Calculations on Gd2O4Sr (space group Pnma, No. 62) with HSE06, on the structure from r²SCAN yield a HSE06 electronic dielectric constant of 3.86.
Calculations on AlCa2F7 (space group Pnma, No. 62) with HSE06, on the structure from r²SCAN yield a HSE06 electronic dielectric constant of 2.01.
With HSE06, on the structure from r²SCAN, we obtain for barium dititanate (space group Cmcm, No. 63) a HSE06 electronic dielectric constant of 4.92.
Calculations on bismuth germanate (space group I-43d, No. 220) with HSE06, on the structure from r²SCANh yield a HSE06 electronic dielectric constant of 3.96. In the lab, it shows an electronic permittivity of 4.335 (cubic eulytite, single crystal, 300 K, IR reflectivity).
Calculations on Cu4HfTe4 (space group P-43m, No. 215) with HSE06, on the structure from r²SCAN+rVV10 yield a HSE06 electronic dielectric constant of 8.31.
With HSE06, on the structure from r²SCAN, we obtain for OsSi2 (space group Cmce) a HSE06 electronic dielectric constant of 14.33.
With HSE06, on the structure from r²SCAN, we obtain for BGaMgO4 (space group Pnma, No. 62) a HSE06 electronic dielectric constant of 3.07.
With HSE06, on the structure from r²SCAN+U, we obtain for calcite-type FeBO3 (space group R-3c) a HSE06 electronic dielectric constant of 4.42.
Calculations on CuGaTe4Zn2 (space group I-42m, No. 121) with HSE06, on the structure from r²SCANh yield a HSE06 electronic dielectric constant of 8.28.
With HSE06, on the structure from r²SCAN, we obtain for Ga4In2O9 (space group P-3c1, No. 165) a HSE06 electronic dielectric constant of 3.99.
With HSE06, on the structure from r²SCAN+rVV10, we obtain for AgBiP2Se6 (space group R-3, No. 148) a HSE06 electronic dielectric constant of 8.43.
Calculations on S4SnZn2 (space group I-42m, No. 121) with HSE06, on the structure from r²SCANh yield a HSE06 electronic dielectric constant of 5.31.
With HSE06, on the structure from r²SCAN+U, we obtain for Li5Mn6O12 (space group P1, No. 1) a HSE06 electronic dielectric constant of 4.45.
Calculations on AsO5P (space group P2_12_12_1, No. 19) with HSE06, on the structure from r²SCAN yield a HSE06 electronic dielectric constant of 2.96.
Calculations on Sn2SeBr2 (space group R-3m) with HSE06, on the structure from r²SCAN+rVV10 yield a HSE06 electronic dielectric constant of 8.20.
Calculations on Al2O5Sn (space group Cmcm, No. 63) with HSE06, on the structure from r²SCANh yield a HSE06 electronic dielectric constant of 3.15.
With HSE06, on the structure from B3LYP, we obtain for polonium dioxide (space group Fm-3m, No. 225) a HSE06 electronic dielectric constant of 7.15.
With HSE06, on the structure from r²SCAN+U, we obtain for cobalt metaphosphate (space group C2/c, No. 15) a HSE06 electronic dielectric constant of 2.67.
With HSE06, on the structure from r²SCAN, we obtain for CuO2Rb (space group Cmcm, No. 63) a HSE06 electronic dielectric constant of 3.43.
With HSE06, on the structure from r²SCAN, we obtain for NdGaO3 (space group P63cm) a HSE06 electronic dielectric constant of 3.84. Experiment gives NdGaO3 (phase not stated) an electronic permittivity of 4.08 (single crystal, 298 K, substrate crystal, infrared reflectivity dispersion analysis).
With HSE06, on the structure from r²SCAN, we obtain for lead zinc niobate (space group Cm, No. 8) a HSE06 electronic dielectric constant of 5.52.
Calculations on Ga2GeO4 (space group Ama2, No. 40) with HSE06, on the structure from r²SCAN yield a HSE06 electronic dielectric constant of 3.39.
With HSE06, on the structure from r²SCAN+rVV10, we obtain for orthorhombic CaTiO3 (space group Pnma) a HSE06 electronic dielectric constant of 5.01. When it is measured, the electronic permittivity is 6 (square of refractive index).
Calculations on NaSbTe2 (space group R-3m, No. 166) with HSE06, on the structure from r²SCAN+rVV10 yield a HSE06 electronic dielectric constant of 14.05.
With HSE06, on the structure from r²SCAN+rVV10, we obtain for Cs2LiAlCl6 (space group P-3m1) a HSE06 electronic dielectric constant of 2.74.
Calculations on orthorhombic lanthanum scandate with HSE06, on the structure from r²SCAN yield a HSE06 electronic dielectric constant of 4.30.
With HSE06, on the structure from r²SCANh, we obtain for BeCdSi2As4 (space group I-4) a HSE06 electronic dielectric constant of 10.08.
Calculations on Mg2O8Ti3 (space group P6_3mc, No. 186) with HSE06, on the structure from r²SCAN yield a HSE06 electronic dielectric constant of 4.19.
With HSE06, on the structure from r²SCAN+rVV10, we obtain for K2SiAs2 (space group Ibam) a HSE06 electronic dielectric constant of 5.49.
Calculations on Li3CuNb4O12 (space group P1) with HSE06, on the structure from r²SCAN yield a HSE06 electronic dielectric constant of 5.03.
Calculations on Ca3Pb2O7 (space group Cmc21) with HSE06, on the structure from r²SCANh yield a HSE06 electronic dielectric constant of 4.32.
With HSE06, on the structure from r²SCAN+rVV10, we obtain for Bi2Se2S (space group Pnma) a HSE06 electronic dielectric constant of 13.53.